Computed values

crystal & space group & case & measured & functional & result \\
\hline
trigonal Sr2LaZnTe2 & P-3m1 & - & - & r²SCAN & formation energy -1.24 eV/atom \\
trigonal RuSiP3 & P-31c & - & - & r²SCAN & formation energy -0.38 eV/atom \\
orthorhombic NiSc4N3 & Cmcm & - & - & r²SCAN & formation energy -1.70 eV/atom \\
ErPtGa5 & P4/mmm & - & - & r²SCAN with the coupling to phonons & Sommerfeld coefficient γ in r2SCAN 8.25 mJ/(mol K²) \\
tetragonal ordered CdSe0.5S0.5 & P-4m2 & temperature: 300, grain: 50 & - & Boltzmann equation in r²SCAN & mean lattice thermal conductivity at 300 K by the Boltzmann equation in r2SCAN 8.63 W/(m K); lattice thermal conductivity in its worst direction at 300 K by the Boltzmann equation in r2SCAN 8.49 W/(m K); ratio of the best direction's lattice thermal conductivity to the worst's at 300 K by the Boltzmann equation in r2SCAN 1.03; mean width of the phonons, as a share of their frequency, at 300 K by the Boltzmann equation in r2SCAN 2.24 %; share of the lattice thermal conductivity that is tunnelling between modes at 300 K by the Boltzmann equation in r2SCAN 0.63 %; mean lattice thermal conductivity in r2SCAN at 300 K in grains of 50 nm 2.6 W/(m K) \\
rhombohedral Cs2Hg15Cd2 & R-3m & - & - & r²SCAN & density 10.29 g/cm³; energy above competing phases 39 meV/atom; cohesive energy 0.66 eV/atom; states at Fermi level 0.39 per eV per atom \\
monoclinic Be2Mn2Al3Rh5Se16 & P2/m & - & - & r²SCAN & largest atomic moment 4.15 μB; magnetisation 0.00 T; lead of parallel spins over the best other order -26 meV per magnetic atom \\
alpha-Si3N4 & P31c & temperature: 300 & thermal conductivity 59 W/(m K) (300 K) & GGA-PBEsol & lattice thermal conductivity along c at 300 K by the Boltzmann equation in PBEsol 140.52 W/(m K) \\